Calculated properties

Task: estimate the r²SCAN+D3(BJ)-ATM result for a neutral vacancy on the Sr sublattice in monoclinic Sr2ZrSnO6 in C2/m (supercell size: 30 atoms).
Answer: net spin moment of the cell 2 μB and largest spin moment on one atom 0.228 μB

Task: estimate the r²SCAN result for a neutral vacancy on the Mo sublattice in cubic ZrNbMoIr in F-43m (supercell size: 32 atoms).
Answer: mean outward shift of the defect site's first shell of neighbours -0.042 Å and largest shift of a host atom 0.107 Å

Q: What does r²SCAN give for Ba on the Zr site in tetragonal zirconium dioxide (1 out of 16)?
A: The substitution energy is 6.94 eV.

Q: What does HISS give for the (100) surface plane of tetragonal ZrIn2Al in I4/mmm (film 8.2 angstroms in thickness)?
A: The calculated band gap is 0.00 eV.

Q: What does GGA-PBEsol give for orthorhombic Cs2CuAgO2 in Fmmm?
A: The transverse speed of sound in a polycrystal is 1.319 km/s and the elastic Debye temperature is 150.9 K.

Task: estimate the rMS-RPBEl result for the (101) surface plane of tetragonal Hf2PdH2 in I4/mmm (film 9.2 angstroms in thickness) (remark: doubtful: it includes the strain energy of another functional's geometry).
Answer: surface energy 1.90 J/m²

Q: What does r²SCAN+rVV10 give for a neutral Ga vacancy (site 3 of 8) in Ga8P7As in Cm (32-atom cell, from the pure elements)?
A: The formation energy is 4.71 eV.

Task: estimate the HSE result for In substituting for Y in fergusonite YNbO4 in C2/c (1 in 4).
Answer: calculated widest gap near the Fermi level 4.727 eV and calculated gap between filled and empty levels 4.727 eV
Measurements on undoped YNbO4 (monoclinic fergusonite, C2/c) find a band gap of 4.56 eV (powder, 300 K, diffuse reflectance).

Q: What does HSE12 give for the (11-20) surface plane of rhombohedral Hg2Zn3Se3Te2 in R3m (film 4.2 angstroms in thickness)?
A: The electron affinity is 3.32 eV.

Q: What does GGA-PBEsol give for Cu on the Zn site (site 3 of 3) in monoclinic MgZn3O4 in Cc (1 out of 12)?
A: The net spin moment of the cell is 1 μB and the largest spin moment on one atom is 0.571 μB.

Task: estimate the GGA-PBEsol result for trigonal Ba2SrTiAl2O9 in P-3m1.
Answer: volume 11.8 Å³ per atom

Q: What does r²SCAN give for Pb on the In site in monoclinic Ti4InN in P21/m (1 out of 4)?
A: The substitution energy is 0.58 eV.

Q: What does HSE give for tetragonal BaScAu in P4/nmm (remark: doubtful: it includes the strain energy of another functional's geometry)?
A: The formation energy is -0.48 eV per atom.

Q: What does r²SCAN give for the (001) surface plane of orthorhombic TiNiP in Pnma (film 10.3 angstroms in thickness)?
A: The mean distance to the nearest neighbour is 2.345 Å, the distance between the film's outermost nuclei is 9.138 Å and the shortest distance between two atoms is 2.224 Å.

Q: What does vdW-DF give for the (110) surface plane of tetragonal Rh5Pd in P4/mmm (film 3.8 angstroms in thickness)?
A: The density of states within about 0.2 eV of the Fermi level is 2.342 states/eV per atom.

Task: estimate the GGA-PBEsol result for the (11-20) surface plane of rhombohedral RhCoPt2 in R-3m (film 5.4 angstroms in thickness).
Answer: surface energy 2.49 J/m²